## NaCaAgC4 (space group No. 160)
r2SCAN results
formation energy per atom: 0.26 eV atom⁻¹

## CsCl-type ScPt
PBE results
formation energy per atom: -1.22 eV atom⁻¹
experiment: formation enthalpy -209.6 kJ/mol

## Na2BaMg(PO4)2 (space group P-3)
HSE06 results
theoretical VBM–CBM gap: 7.09 eV

## buetschliite (K2Ca(CO3)2)
PBE results
mean atomic volume: 14.4 Å^3/atom
experiment: volume 13.76 Å³/atom (diffraction)